Compound	Space group	System	Functional	Remark	Result	lab value
β-sodium tetrahydroborate (001) surface	P42/nmc, no. 137	14.5 Å film	PBEsol+D3(BJ)	-	VBM depth below vacuum 6.66 eV	-
Li2CaAg3	P-3m1, no. 164	-	PBE	-	formation energy per atom -0.23 eV atom⁻¹	-
Mn3VIn2B4	Cm, no. 8	-	SevenNet-0 (machine-learned potential)	-	formation energy per atom -0.33 eV atom⁻¹	-
zinc-blende CdS	F-43m	(110) surface, 4.2 Å film	PBEsol	-	VBM depth below vacuum 5.96 eV	CdS (phase not stated): ionisation energy = 6.7 eV (single crystal, (110) face, 1x1 surface)
WSiC2	P63mc	Sb substituting for Si, 1 in 8	rSCAN	-	near-Fermi-level density of states (DOS, window half-width ≈ 0.4 eV) 0.357 states/eV per atom	-
Mn3Ir	P63/mmc, no. 194	-	PBEsol	-	unit cell dimension a 5.106 Å; c-axis lattice parameter 3.994 Å; density 13.15 g/cm3; ⟨d_NN⟩ 2.433 Å; shortest interatomic distance 2.399 Å	Mn3Ir (L12 (AuCu3 type), Pm-3m): density = 11070 kg/m³, or 11.07 g/cm³
TiCo (110) surface	Pm-3m, no. 221	6.2 Å film	PBEsol	doubtful	total magnetic moment per atom 0.02 μB per atom	-
Al6Ga2Te3Se5	Pm, no. 6	-	MACE-MPA-0+D3(BJ) (machine-learned potential)	-	formation energy per atom -0.51 eV atom⁻¹	-
chromium(III) iodide (CrI3)	P3112, no. 151	-	PBE+D3(BJ)	-	unit cell dimension a 6.815 Å; c-axis lattice parameter 19.64 Å; density 5.457 g/cm3; ⟨d_NN⟩ 2.709 Å; average layer spacing d_avg 6.547 Å	density = 5.36 g/cm³ (X-ray)
Ag2CuSn	P21/m	-	PW91	-	near-Fermi-level density of states (DOS, window half-width ≈ 0.2 eV) 0.247 states/eV per atom	-
GeSb2Se4	R3m, no. 160	-	rev-vdW-DF2	-	unit cell dimension a 4.023 Å; c-axis lattice parameter 39.03 Å; density 5.754 g/cm3; ⟨d_NN⟩ 2.792 Å; average layer spacing d_avg 13.01 Å	-
FeB4	Pnnm	(010) surface, 7.9 Å film	PBE	-	near-Fermi-level density of states (DOS, window half-width ≈ 0.2 eV) 0.315 states/eV per atom; spin polarization around the Fermi energy -26.64 %; largest single-site spin moment (m_max) 0.709 μB	-
Sb2Se2Te	R-3m, no. 166	-	PBE+D3(BJ)	-	V/N 27.9 Å3/atom	Sb2Se2Te (R3m): volume = 28.79 Å³/atom (diffraction)
Hf2Al3 (100) surface	Fdd2, no. 43	7.1 Å film	r2SCAN	-	⟨d_NN⟩ 2.710 Å; film thickness (nucleus to nucleus) 6.093 Å; shortest interatomic distance 2.587 Å	-
LiInF4	Cmmm, no. 65	-	HSE06	-	calculated E_gap 6.65 eV	-
YNi2B2C	I4/mmm	neutral B vacancy, 30-atom cell	PBEsol	-	near-Fermi-level density of states (DOS, window half-width ≈ 0.4 eV) 0.323 states/eV per atom	-